First-principles data

1. NbBiBa2O6 [#12]: TPSSh computed bandgap 2.83 eV [experiment: NbBiBa2O6 (double perovskite, R-3): band gap 2.8 eV (film, 300 K, UV-vis-NIR absorption)]
2. RuTiK2O6 [#38]: HSE06 hybrid DFT computed bandgap 0.00 eV
3. BiInLi2Cl6 [#148]: HSE06 hybrid DFT computed bandgap 3.64 eV
4. magnesium oxide (MgO) [#136]: evGW0@r2SCAN computed bandgap 6.22 eV [experiment: MgO (rock-salt, Fm-3m): band gap 8.0 eV (approximate value)]
5. AlAu2Cd [#8]: r2SCAN meta-GGA computed bandgap 0.00 eV
6. Zn2SeS [R3m]: r2SCAN meta-GGA (remark: doubtful: the cell may not be fully relaxed) computed bandgap 0.19 eV
7. ZnHg2Mg3Te6 [#156]: DFT (PBEsol) computed bandgap 0.24 eV
8. InSc2Te2S2 [#12]: HSE06 hybrid DFT (remark: doubtful: it relaxed to a cell whose proportions differ from the given one's by over 8%) computed bandgap 0.00 eV
9. ZnIn2SiTe4 [#121]: HSE06 hybrid DFT computed bandgap 0.19 eV
10. Al3GaIn3As7 [#160]: DFT-LDA (remark: doubtful: the gap is so narrow that the bands may be crossed or inverted) computed bandgap 0.05 eV
11. BiTlAg2Cl6 [#146], ε_biax = +3% in the (0001) plane: HSE06 hybrid DFT computed bandgap 4.00 eV
12. hexagonal diamond silicon, ε_biax = +1.5% in the (10-10) plane: GW (G0W0@r2SCAN) computed bandgap 0.87 eV [experiment: unstrained Si (4-layer polytype, P63/mmc): band gap 1.2 eV (optical transmission)]
13. calcium peroxide (CaO2) [#205]: DD-PBE0 computed bandgap 7.42 eV
14. Zn3Hg2S5 [#160]: PBE0 computed bandgap 2.24 eV
15. BePbSb2 [I-42d], -1% biaxial strain in the (100) plane: r2SCAN meta-GGA computed bandgap 0.00 eV
16. In2CoSc3 [#123], ε_biax = -2.4% in the (110) plane: DFT (PBEsol) computed bandgap 0.00 eV
17. GaNiTi4C2 [#187]: HSE06 hybrid DFT computed bandgap 0.00 eV
18. Ga5PAs3Sb [#44], fixed Al5PAs3Sb cell: r2SCAN+D3(BJ)-ATM computed bandgap 0.74 eV
19. NiMoSi2 [#8]: HSE06 hybrid DFT computed bandgap 0.00 eV
20. Fe2LaC2 [#139], ε_biax = +3% in the (001) plane: revTPSS computed bandgap 0.00 eV
21. ditantalum silicide (Ta2Si) [#140], [100] axis strained uniaxially by +1.2%: r2SCAN meta-GGA computed bandgap 0.00 eV [experiment: unstrained Ta2Si (I4/mcm): band gap 0 eV (metallic, no gap)]
22. CuAgAu2 [#65]: DFT-LDA computed bandgap 0.00 eV
23. SnBa2GeO6 [#4]: evGW0@PBEsol computed bandgap 4.94 eV
24. sodium hydride (NaH) [#160]: HSE06 hybrid DFT computed bandgap 4.07 eV
25. Ag3LuBr6 [R3]: HISS+SOC computed bandgap 3.92 eV
26. W2InScN6 [#6], ε_biax = -2% in the (100) plane: HSE06 hybrid DFT computed bandgap 2.45 eV
27. CdZnMgO3 [#1]: DD-r2SCANH computed bandgap 3.42 eV
28. AlGaInP3 [#9]: r2SCAN+D4 computed bandgap 1.93 eV
29. MgCaTe2 [#123]: B1WC computed bandgap 0.91 eV
30. Cd2SSe [#8]: HSE06 hybrid DFT computed bandgap 1.78 eV
31. barium aluminum tantalate (Ba2AlTaO6) [#225], fixed Sr2AlTaO6 cell: HSE06 hybrid DFT computed bandgap 5.29 eV
32. copper aluminum disulfide (CuAlS2) [#194], [11-20] axis strained uniaxially by +2.4%: r2SCAN meta-GGA computed bandgap 1.72 eV [experiment: unstrained CuAlS2 (I-42d): band gap 3.35 eV]